ZrTiIr intermetallic [Imma, orthorhombic] (+0.5% biaxial strain in the (001) plane) was studied in PBEsol, where its calculated band gap equals 0.0 eV.

CaS2C2O6H6 [R-3] was studied in HSE06+D3(BJ), where its calculated band gap equals 6.6 eV.

the zirconium molybdenum carbide ZrMo2C2 [Immm, orthorhombic] was studied in PBEsol, where its calculated band gap equals 0.0 eV.

Ga3SbAs2 [I-4m2, tetragonal] was studied in r²SCAN+rVV10, where its calculated band gap equals 0.5 eV.

Within HSE06, CdCr2VO6 [R3] (+1% uniaxial strain along [11-20]) is found to have a calculated band gap of 2.3 eV.

the lead hydride PbH4 [I-43m, cubic] was studied in SCAN+rVV10, where its calculated band gap equals 4.9 eV.

Within HSE06, In5Ga2AlN8 [P3m1] (+3.38% shear strain between [1-100] and [11-20]) is found to have a calculated band gap of 1.2 eV.

the manganese copper sulfide MnCu4S5 [I-4, tetragonal] (+2% biaxial strain in the (001) plane, other dimensions held) was studied in r2SCAN, where its calculated band gap equals 0.0 eV.

Cu5RuAl6 [Cmmm] was studied in LDA, where its calculated band gap equals 0.0 eV.

BaCu2P2 [I4/mmm] (+2.4% biaxial strain in the (100) plane) was studied in PBEsol, where its calculated band gap equals 0.0 eV.

Ge6SnSi3C6 [Pm, monoclinic] (+1% biaxial strain in the (001) plane) was studied in PBEsol, where its calculated band gap equals 0.3 eV.

Experiment gives unstrained LaAlO3 (R-3c) a band gap of 5.6 eV (single crystal, optical measurement). Within PBEsol+D3(BJ), rhombohedral lanthanum aluminium oxide [R-3c, rhombohedral] (+2% biaxial strain in the (10-10) plane, other dimensions held) is found to have a calculated band gap of 3.8 eV.

Within LDA, C18H4Cl4Sb4S4 [P-1, triclinic] (remark: doubtful: the cells may differ in a second way, such as a distortion that only some of them made, so their differences needn't come from the stated change) is found to have a calculated band gap of 0.7 eV.

Within HSE06+D3, C5FeO5 [C2/c] (at 1.5 GPa) is found to have a calculated band gap of 4.8 eV.

In experiments on MoRh2 (ε, hexagonal, P63/mmc), the band gap is 0 eV (a metal, no gap). Within HSE06, MoRh2 intermetallic [I4/mmm, tetragonal] is found to have a calculated band gap of 0.0 eV.

Au4Pb intermetallic [I4/mmm, tetragonal] was studied in HSE06, where its calculated band gap equals 0.0 eV.

Within HSE06, BaZrGeO5 [C2/c] is found to have a calculated band gap of 5.3 eV.

Within HSE06, the francium silver copper sulfide FrAg2CuS2 [C2/m, monoclinic] is found to have a calculated band gap of 3.0 eV.

Within LDA, Cu2SnSiP4 [Aem2, orthorhombic] is found to have a calculated band gap of 0.0 eV.

Experimentally, unstrained BeO (adamantine) has a band gap of 10.5 eV (300 K). beryllium monoxide (BeO) [P4_2/mnm, tetragonal] (+1% biaxial strain in the (100) plane) was studied in DD-RSH-CAM, where its calculated band gap equals 11.2 eV.

PbGe3Te4 [Pm, monoclinic] was studied in TASK, where its calculated band gap equals 1.0 eV.

the niobium molybdenum indium carbide NbMoInC [P-3m1, trigonal] was studied in rev-vdW-DF2, where its calculated band gap equals 0.0 eV.

Measurements on Ga2Te5 (I4/m) find a smallest direct gap of 1.36 eV (film, optical absorption corrected for scattering). digallium pentatelluride (Ga2Te5) [I4/m, tetragonal] was studied in DSH, where its calculated band gap equals 1.7 eV.

Ca2Ti2As2OCl2 [I4/mmm] was studied in PBEsol, where its calculated band gap equals 0.0 eV.